compound, space group, system, functional, remark, result, observed
CdSr2RhO5, Immm, -2.25% biaxial strain in the (001) plane, MS-B86bl, -, electronic density of states near the Fermi level (within about 0.2 eV) 0.205 states/eV per atom, -
Fe7Ni, I4/mmm, -, EAM (force field), -, minimum optical phonon frequency ω_min at the Γ point (imaginary modes negative) 154.4 1/cm, -
RuCo4Ni, Amm2, -, MVS, -, theoretical bandgap 0.00 eV, -
Ca4PtAg, C2/c, "+2.4% biaxial strain in the (001) plane, other dimensions held", vdW-DF, -, electronic density of states near the Fermi level (within about 0.4 eV) 0.645 states/eV per atom, -
ordered Ba1.5Ca0.5HfO4, P-3m1, -, r2SCAN, -, average electron effective mass 0.44 m₀, -
TaSiGe, P3112, -0.8% uniaxial strain along [0001], HSE06, -, theoretical bandgap 0.00 eV, "unstrained TaSiGe (phase not stated): band gap 0 eV (metallic, no gap)"
SnAsS3, C2/m, -, TASK, doubtful, extinction coefficient at 589 nm 0.003; refractive index at 193 nm 1.701, -
SrNa2SiTe4, I222, -, PET-MAD-S 1.6 (machine-learned potential), -, heat of formation -0.99 eV atom⁻¹, -
Mn4FeRu3Ni4Ga4, P-43m, -, AM05, doubtful: it includes the strain energy of another functional's geometry, heat of formation -0.19 eV atom⁻¹, -
GeSc2Te4, I-4, -, PBEsol, -, heat of formation -0.57 eV atom⁻¹, -
γ-Si3N4, Fd-3m, +1.5% biaxial strain in the (111) plane, DD-RSH-CAM, -, theoretical minimum direct band gap 5.057 eV; median energy of optical excitations 12.27 eV, "unstrained Si3N4 (cubic spinel, Fd-3m): band gap 4.8 eV (powder, soft X-ray absorption and emission spectroscopy)"
SiO2, Cc, "+1.5% biaxial strain in the (001) plane, other dimensions held", non-SCC DFTB (tight binding), -, ΔE vs. the undeformed cell 1.579 meV atom⁻¹; average of the two in-plane principal stresses (tension taken as positive) 1.165 GPa, -
Ba3PbW2O6F8, P1, -, PBEsol, doubtful, mh* (harmonic average over directions) 4.086 m₀, -
RhNi3Cu4, I4/mmm, -, WC, -, magnetic moment 0.18 Bohr magnetons per atom, -
Co2NiAg, P21/m, -, BEEF-vdW, doubtful: it includes the strain energy of another functional's geometry, heat of formation 0.32 eV atom⁻¹, -
Mn2FeCo4Ni5, Pmm2, +3% biaxial strain in the (001) plane, BEEF-vdW, -, magnetic moment 1.40 Bohr magnetons per atom, -
C14H12O8S4, P-1, -0.5% uniaxial strain along [001], r2SCAN+D3(BJ), -, cell volume per atom 11.0 A^3/atom, "unstrained C14H12O8S4 (P-1): volume 11.43 Å³/atom (100 K, diffraction)"
NaMn3O6, C2/m, -, r2SCAN, -, cell volume per atom 11.7 A^3/atom, -
LaSc3As4, Cmmm, -, PET-OMat-S (machine-learned potential), -, cell volume per atom 23.0 A^3/atom, -
LaLuK2F8, P4/mmm, -, PBEsol, -, theoretical bandgap 6.20 eV, -
W3CrMn8, P3m1, -, PBEsol, -, electronic density of states near the Fermi level (within about 0.4 eV) 1.303 states/eV per atom, -
Ir2Cu2Al3, I4mm, -, r2SCAN+rVV10, -, electronic density of states near the Fermi level (within about 0.2 eV) 0.212 states/eV per atom, -
Au2HgSiSSe3, Cm, -, r2SCAN, doubtful: it relaxed to a cell whose proportions differ from the given one's by over 8%, cell volume per atom 25.4 A^3/atom, -
V7Rh, I4/mmm, -2% biaxial strain in the (001) plane, r2SCAN, "doubtful: the average over energy may be far from the value at the Fermi level itself, and can even change the other way", electronic density of states near the Fermi level (within about 0.2 eV) 0.835 states/eV per atom, -